DFT results

Compound	Symmetry	Theory	Result	measured
AuO	C2/m, no. 12	r2SCAN+rVV10	crystal density 11.86 g/cm^3; energy above the convex hull of competing phases 63 meV atom⁻¹; energy of cohesion 3.41 eV/atom	-
NH4H2PSe2	Cmme, no. 67	r2SCAN+D4	net spin moment 0.0 Bohr magnetons per atom	-
KTlTe2	I222, no. 23	r2SCAN+rVV10	crystal density 6.09 g/cm^3; energy above the convex hull of competing phases 24 meV atom⁻¹; energy of cohesion 2.71 eV/atom; electronic DOS g(E_F) 0.20 per eV per atom	-
Hf2BTe	P6_3/mmc, no. 194	r²SCAN	net spin moment 0.0 Bohr magnetons per atom	-
EuGa2	Immm, no. 71	r²SCAN	K_0 48 GPa	-
Cr2Se3	R-3c, no. 167	r²SCAN	maximum magnetic moment on an individual atom 2.95 μB; saturation magnetisation μ_0M_s 0.70 T; ferromagnetic stabilization energy relative to the lowest competing magnetic order 39 meV per magnetic atom	Cr2Se3 (R-3): ordered moment 2.6 μB (for Cr, 6.5 K, quoted from the magnetic structure study of Adachi et al.)
Li2CaAs2	I4/mmm, no. 139	r2SCANh	calculated band gap E_g 0.1 eV	-
Na2CdSe2	P-3m1, no. 164	r2SCAN+rVV10	enthalpy of formation -1.0 eV/atom	-
AlB2-type MnB2	-	PBE	enthalpy of formation -0.3 eV/atom	formation enthalpy -94.14 kJ/mol (298 K)
IrO(OH)	Pmn2_1, no. 31	r²SCAN	crystal density 11.09 g/cm^3; energy above the convex hull of competing phases 112 meV atom⁻¹	-
KMn2CuSb2	I4_1md, no. 109	r²SCAN	net spin moment 0.0 Bohr magnetons per atom	-
RbNbCl3	P6_3/mmc, no. 194	PBE	crystal density 3.44 g/cm^3; energy above the convex hull of competing phases 187 meV atom⁻¹; energy of cohesion 3.81 eV/atom	-
In2ZrF6	I4_1, no. 80	PBE	atomic volume 30 Å3/atom	-
Ba2CrO4	Pnma	r2SCAN+U	crystal density 5.47 g/cm^3; energy above the convex hull of competing phases -24 meV atom⁻¹	-
InPO4	I-4	r²SCAN	atomic volume 17 Å3/atom	InPO4 (Cmcm): volume 11.75 Å³/atom (diffraction)
cubic perovskite KCrF3	-	r²SCAN	maximum magnetic moment on an individual atom 3.25 μB; saturation magnetisation μ_0M_s 0.66 T; absolute value of the spin polarization at E_F 100 %; ferromagnetic stabilization energy relative to the lowest competing magnetic order 71 meV per magnetic atom	KCrF3 (monoclinic perovskite (I112/m), C2/m): ordered moment 3.34 μB (for Cr, 10 K, neutron powder diffraction)